Computed values

DFT (r2SCAN) predicts that CeOsPN in P4/nmm, No. 129 has an atomic volume of 16.5 Å³/atom. r²SCAN+rVV10 predicts that LiNO3 in R-3c has an atomic volume of 9.2 Å³/atom. r²SCAN+rVV10 gives Rb2Ge2Se5 in C2/c, No. 15 an atomic volume of 32.1 Å³/atom. DFT (r2SCAN) gives beta-V2O5 an atomic volume of 11.6 Å³/atom. Experiment gives V2O5 (Pmmn) a volume of 12.91 Å³/atom (diffraction).